{"compound": "rock-salt CaSe", "method": "DFT (r2SCAN)", "calculated least direct gap [eV]": 3.46, "lab value": "smallest direct gap 4.9 eV (NaCl structure, 2 K, at X)"}
{"compound": "Sn2RbBr5", "space_group": "I4/mcm, #140", "method": "r2SCAN+D3", "volume [Å³/atom]": 32.3}
{"compound": "InNaSe2", "space_group": "R-3m, #166", "method": "r2SCANh", "calculated least direct gap [eV]": 2.29}
{"compound": "SrO2H2", "space_group": "Pnma, #62", "method": "hybrid DFT (HSE06)", "volume [Å³/atom]": 11.9}
{"compound": "half-Heusler BiPdLa", "method": "r2SCAN+D4", "elastic constant C33 [GPa]": 138, "elastic constant C44 [GPa]": 30.6, "elastic constant C66 [GPa]": 30.6}
{"compound": "KAg11V4O16", "space_group": "Pbca", "method": "SCAN", "volume [Å³/atom]": 14.2}
{"compound": "alpha-SnO", "space_group": "P4/nmm", "system": "on the r2SCAN+rVV10 structure", "method": "RPA", "remark": "from white Sn", "formation energy [eV/atom]": -1.43, "lab value": "formation enthalpy -68.4 kcal/mol, or -1.48 eV/atom (single crystal, 298 K)"}
{"compound": "orthorhombic YF3", "method": "DFT-PBEsol", "volume [Å³/atom]": 11.8, "lab value": "volume 11.96 Å³/atom (diffraction)"}
{"compound": "PbAlO4B", "space_group": "Pnma, #62", "method": "PBE, Reuss's bound, as under hydrostatic pressure", "bulk modulus [GPa]": 61}
{"compound": "palmierite-type V2Ba3O8", "method": "SCAN", "volume [Å³/atom]": 15.8, "lab value": "volume 15.88 Å³/atom (diffraction)"}
{"compound": "Ba2B10O17", "space_group": "P-1, #2", "method": "r2SCAN+D3", "volume [Å³/atom]": 10.6, "lab value": "volume 10.64 Å³/atom (296 K, diffraction)"}
{"compound": "Fe2GeO4", "space_group": "Fd-3m, #227", "system": "at the r2SCAN+U geometry", "method": "r2SCAN with its own U and V", "spin moment of Fe [μB]": 3.51, "lab value": "ordered moment 4.05 μB (for Fe, 1.8 K, neutron powder diffraction)"}
{"compound": "tetragonal LaOCl", "method": "rev-vdW-DF2", "volume [Å³/atom]": 19.3, "lab value": "volume 19.46 Å³/atom (diffraction)"}
{"compound": "Cd2EuP2", "space_group": "P-3m1, #164", "method": "PBE0", "formation energy [eV/atom]": -0.72}
{"compound": "orthorhombic PdGe", "method": "DFT (r2SCAN)", "cohesive energy [eV per atom]": 4.40}
{"compound": "pyrophanite (MnTiO3)", "space_group": "R-3", "method": "revPBE", "volume [Å³/atom]": 11.2, "lab value": "volume 10.89 Å³/atom (diffraction)"}
{"compound": "wulfenite (PbMoO4)", "space_group": "I41/a", "method": "HSE06, corrected for spin-orbit coupling", "calculated band gap [eV]": 3.81}
{"compound": "monoclinic NiNaO2", "method": "r2SCAN+U", "lattice constant a [Å]": 5.338, "lattice constant b [Å]": 2.831, "lattice constant c [Å]": 5.572, "cell angle β [degrees]": 110.92, "lab value": "a = 5.321, b = 2.844, c = 5.582 Å (powder diffraction, on the paper's own axes)"}
{"compound": "antifluorite Mg2Si", "method": "HSE06+D3", "calculated band gap [eV]": 0.51, "lab value": "band gap 0.77 eV (cubic)"}
{"compound": "alpha-MoMnO4", "method": "DFT-PBEsol", "volume [Å³/atom]": 13.6, "lab value": "volume 14.23 Å³/atom (diffraction)"}
{"compound": "CsSc(SeO3)2", "space_group": "Pnma", "method": "r2SCANh", "volume [Å³/atom]": 17.3, "lab value": "volume 17.12 Å³/atom (298 K, diffraction)"}
{"compound": "Mn2BaSb2", "space_group": "I4/mmm, #139", "method": "SCAN", "remark": "in its own antiferromagnetic order", "net magnetic moment [μB/atom]": 0.00}
{"compound": "cubic GaSb", "method": "r2SCAN+rVV10, harmonic", "remark": "without LO-TO splitting", "highest zone-center phonon frequency [cm-1]": 227, "lab value": "highest zone-centre phonon 225.6 cm⁻¹ (zinc blende, Raman scattering)"}
{"compound": "LBO (LiB3O5)", "method": "DFT (LDA)", "calculated band gap [eV]": 6.27, "lab value": "band gap 7.78 eV (298 K, direct)"}
{"compound": "half-Heusler SnPdHf", "space_group": "F-43m, #216", "method": "RPBE", "volume [Å³/atom]": 22.0, "lab value": "volume 20.83 Å³/atom (diffraction)"}
{"compound": "V4KO10", "space_group": "Cmcm, #63", "method": "vdW-DF2", "spin moment of V [μB]": 0.22}
{"compound": "Co3O4", "space_group": "Fd-3m, #227", "method": "r2SCAN+D3", "remark": "D3 may have made this false", "volume [Å³/atom]": 9.2, "lab value": "volume 9.43 Å³/atom (301 K, diffraction)"}
{"compound": "SnCoCu2S4", "space_group": "I-42m, #121", "method": "LAK", "volume [Å³/atom]": 20.5, "lab value": "volume 19.63 Å³/atom (diffraction)"}
{"compound": "YCd4O10B3", "space_group": "Cm, #8", "method": "LAK", "lattice constant a [Å]": 8.005, "lattice constant b [Å]": 15.911, "lattice constant c [Å]": 3.525, "cell angle β [degrees]": 100.27}
{"compound": "K2ZnC4N4", "space_group": "Fd-3m, #227", "method": "r2SCANh", "calculated band gap [eV]": 7.52}
{"compound": "GdN", "space_group": "Fm-3m", "method": "DFT (LDA)", "spin moment of Gd [μB]": 6.83, "lab value": "GdN (Fm-3m): ordered moment 7 μB (film, 79.4 nm, for Gd, SQUID saturation magnetisation)"}
{"compound": "α-Bi2O3", "method": "DFT-PBEsol", "lattice constant a [Å]": 5.853, "lattice constant b [Å]": 8.098, "lattice constant c [Å]": 7.424, "cell angle β [degrees]": 112.39, "lab value": "a = 5.849, b = 8.164, c = 7.504 Å (alpha, monoclinic, 300 K, synchrotron powder XRD, on the paper's own axes)"}